Simulation summary

Crystal  Space group  Case  Theory  Remark  Result  experiment
InAuPtSn  P3m1  -  r2SCAN  -  volume per atom 21.4 Å^3/atom  -
ZnTe  F-43m  +3% biaxial strain in the (001) plane  PBE  -  energy relative to the unstrained structure 9.191 meV atom⁻¹; mean in-plane stress σ∥ (positive = tensile) 1.656 GPa  -
2H-CuGaO2  P63/mmc  -  PBEsol  -  volume per atom 10.9 Å^3/atom  CuGaO2 (R-3m): volume 11.32 Å³/atom (diffraction)
alpha-Hf  -  at 1 GPa  PBEsol  -  (ρλ)_ab 15.09 10⁻¹⁶ Ω m²; ρ0λ along c 11.19 10⁻¹⁶ Ω m²  -
xenotime-type ScPO4  -  -  PBEsol  without LO-TO splitting  highest Γ-point phonon frequency 1055 1/cm  -
HfN  P6_3/mmc  on the lattice of NbN  r2SCAN  doubtful  mean Fermi velocity ⟨vF⟩ 5.455 10⁵ m/s  -
LiMg2P2  I4/mmm  -  r2SCAN+rVV10  -  lowest ω_opt(Γ) (< 0 if imaginary) -145.3 1/cm  -
3C-SiC  F-43m  +1% uniaxial strain along [001]  mBJ  -  computed band-gap energy 2.28 eV  unstrained SiC (3C, F-43m): band gap 2.2 eV (298 K)
ordered PbS0.5Te0.5  R-3m  -  r2SCAN  -  lattice constant a 4.422 angstrom; cell parameter along the c axis 21.61 angstrom; calculated density 7.813 g cm⁻³; mean NN distance 3.075 angstrom  -
CaPd2As2  I4/mmm  -  PBEsol  without LO-TO splitting  highest Γ-point phonon frequency 251 1/cm  -
ZnO  F-43m  +1.5% biaxial strain in the (001) plane  PBEsol  -  G_Hill 39.32 GPa; Young's modulus E in the Hill approximation 108.0 GPa; energy relative to the unstrained structure 1.284 meV atom⁻¹; mean in-plane stress σ∥ (positive = tensile) 1.414 GPa; Poisson's ratio (Voigt–Reuss–Hill average) 0.374  unstrained ZnO (P63mc): shear modulus 44.2 GPa, Young's modulus 123.6 GPa (single crystal, 298 K), Poisson's ratio 0.34
zinc-blende CdS  -  -  PBE0  -  computed band-gap energy 2.86 eV  band gap 2.5 eV (cubic, 298 K)
BeZn2S3  P3m1  -  PET-OMAD-S (machine-learned potential)  -  volume per atom 17.5 Å^3/atom  -
CuAu-ordered GaP0.5As0.5  -  -  GW (G0W0 from PBE)  -  computed band-gap energy 1.64 eV  GaP0.5As0.5 (alloy, F-43m): band gap 2.0 eV (300 K)
PtCuAl  P3m1  -  PBEsol  -  calculated density 11.44 g cm⁻³; mean NN distance 2.544 angstrom; lattice constant a 2.804 angstrom; cell parameter along the c axis 6.090 angstrom; mean bond length between the Pt site and its 12 nearest neighbours 2.718 angstrom  -
beta-NiZn  Pm-3m  on the lattice of NiAl  LDA  -  density of electronic states g(E) within roughly 0.2 eV on either side of the Fermi level 0.582 states/eV per atom; mean Fermi velocity ⟨vF⟩ 4.560 10⁵ m/s; largest on-site spin moment 0.000 μ_B  -
wurtzite BP  -  -  GFN1-xTB (tight binding)  -  harmonic mean of the directional hole effective masses 0.293 mₑ  -
CsCl-type ScPt  -  -  PBEsol  -  formation energy per atom -1.20 eV atom⁻¹  formation enthalpy -209.6 kJ/mol
antifluorite Li2S  Fm-3m  +1.5% shear strain between [110] and [001]  revPBE  without LO-TO splitting  highest Γ-point phonon frequency 389 1/cm  unstrained Li2S (Fm-3m): highest zone-centre phonon 373 cm⁻¹ (powder, Raman spectroscopy)
PbZn2S2Se  I-4m2  -  PBEsol  doubtful  average ε∞ 7.716; zero-frequency electronic refractive index (directional average) 2.778  -
Ta2Mo3  R-3m  -  PBE+rVV10L  -  formation energy per atom -0.17 eV atom⁻¹  -
vacancy-ordered double perovskite Cs2SnCl6  -  +1% biaxial strain in the (001) plane, other dimensions held  AM05  doubtful  harmonic mean of the directional hole effective masses 2.229 mₑ  -
SrCa2NSb  P4/mmm  -  PET-OMAD-S (machine-learned potential)  -  G_Hill 47.84 GPa; Young's modulus E in the Hill approximation 111.5 GPa; largest normal-mode wavenumber at the simulation cell's Brillouin-zone center 316.0 1/cm; Poisson's ratio (Voigt–Reuss–Hill average) 0.165; polycrystalline longitudinal sound velocity 5.306 km s⁻¹; vt (polycrystal) 3.361 km s⁻¹  -
LaAuGe  P6_3mc  +1.5% biaxial strain in the (0001) plane  r2SCAN  doubtful  density of electronic states g(E) within roughly 0.2 eV on either side of the Fermi level 0.115 states/eV per atom  -